Simulation summary

formula, space group, case, functional, remark, cell volume per atom [Å3/atom], experiment
SrB2C2, I4/mcm, -, r2SCAN, -, 11.9, -
YSi2, "P6/mmm, hexagonal", -, PBEsol, -, 18.6, volume = 17.53 Å³/atom (diffraction)
half-Heusler TiIrAs, "F-43m, cubic", under 2 GPa, mBEEF, -, 16.5, -
antiperovskite Li3OBr, "Pm-3m, cubic", -, r2SCAN, -, 12.4, volume = 13.35 Å³/atom (diffraction)
Ba2N2H, "C2/c, monoclinic", -, r2SCAN+SOC, -, 20.8, -
ZrTe2S, P21/m, -, LDA, -, 24.6, -
Pd3In, "Pm-3m, cubic", under uniaxial strain of +1% in the [001] direction, LDA, -, 15.2, -
InAsS, "P21/m, monoclinic", -, vdW-DF2, doubtful: it relaxed to a cell whose proportions differ from the given one's by over 8%, 27.2, -
Pd4InGaAl4, C2/m, -2% uniaxial strain along [001], SOGGA, -, 16.3, -
La4Cu3Ge, "Pmm2, orthorhombic", +2.4% (001) biaxial strain, PET-MAD-S 1.6 (machine-learned potential), -, 25.6, -
BaZnIn, C2/m, -, PBEsol, -, 27.7, -
K2PbHfTe4, "P2/m, monoclinic", under 2 GPa, HSE06, -, 33.3, -
CsIrS2, R-3m, -, TPSS, -, 26.3, -
CuTaO3, C2/m, -, MACE-MPA-0 (machine-learned potential), -, 14.6, -
Ca6Mg2CuAg3, "I4mm, tetragonal", -, PBEsol, -, 25.7, -
HfPtNiIn, "F-43m, cubic", -, SOGGA, -, 16.2, -
NbNi2Si2, "I4/mmm, tetragonal", -, r2SCAN, -, 12.8, -
NaAlSi, "P-6m2, hexagonal", -, PBEsol, -, 23.5, NaAlSi (P4/nmm): volume = 21.03 Å³/atom (diffraction)
Al4PAsSb2, Cm, -, TM, -, 25.0, -
La3AuZn2, "P4/mmm, tetragonal", -, r2SCAN, -, 26.6, -
Al, -, -, HSE06, -, 16.3, volume = 16.60 Å³/atom (diffraction)
Sr2SnO4, "Cmce, orthorhombic", -2% (100) biaxial strain, mBEEF, -, 14.7, -
CsCd4As3, P4/mmm, -, r2SCAN, -, 28.1, "volume = 27.29 Å³/atom (200 K, diffraction)"
Li2IrSb, F-43m, -, r2SCAN, -, 15.0, -